w-BN, -0.5% biaxial strain in the (11-20) plane by r2SCAN → volume 5.9 A^3/atom [experiment: unstrained BN (F-43m): volume 5.91 Å³/atom (diffraction)]
YScGaN3 (P3m1, No. 156), +1% uniaxial strain along [1-100] by r2SCAN → volume 11.8 A^3/atom
BaScSiF (P4/nmm, No. 129), +0.75% biaxial strain in the (100) plane by HISS → ΔE vs. the undeformed cell 0.810 meV/atom, mean biaxial stress (tension positive) 0.683 GPa
Sc3Ru2Si (P4/mmm) by optB88-vdW → volume 16.7 A^3/atom
Zn5Se3Te2 (Imm2, No. 44) by PBEsol (remark: without LO-TO splitting) → maximum zone-center phonon frequency (no LO-TO splitting) 224 cm^-1
InGa2Al2Sb5 (I-4m2, No. 119) by PET-OMAD-S (machine-learned potential) → bulk modulus B0 47 GPa
Na2CdSe2 (P3m1, No. 156) by r2SCAN → mass density 4.201 g/cm3, average nearest-neighbor distance ⟨dNN⟩ 2.774 angstrom, unit-cell parameter a 4.527 angstrom, c-axis lattice parameter 7.044 angstrom, mean Se-site bond distance (CN = 7) 2.916 angstrom
InGa3P3As (Cm, No. 8) by r2SCAN+D4 (remark: doubtful: it includes the strain energy of another functional's geometry) → E_form -0.45 eV per atom
Fr2TlScCl6 (Fm-3m, No. 225) by r2SCAN → static dielectric constant ε0 12.0
Sn2SeS3 (C2) by r2SCAN → E_form -0.42 eV per atom
MgAuCuGa (F-43m, No. 216) by HSE06 → c44 50.99 GPa, polycrystalline Poisson's ratio ν (Hill average) 0.387
GaAlB2P4 (Amm2, No. 38) by PBEsol → volume 15.6 A^3/atom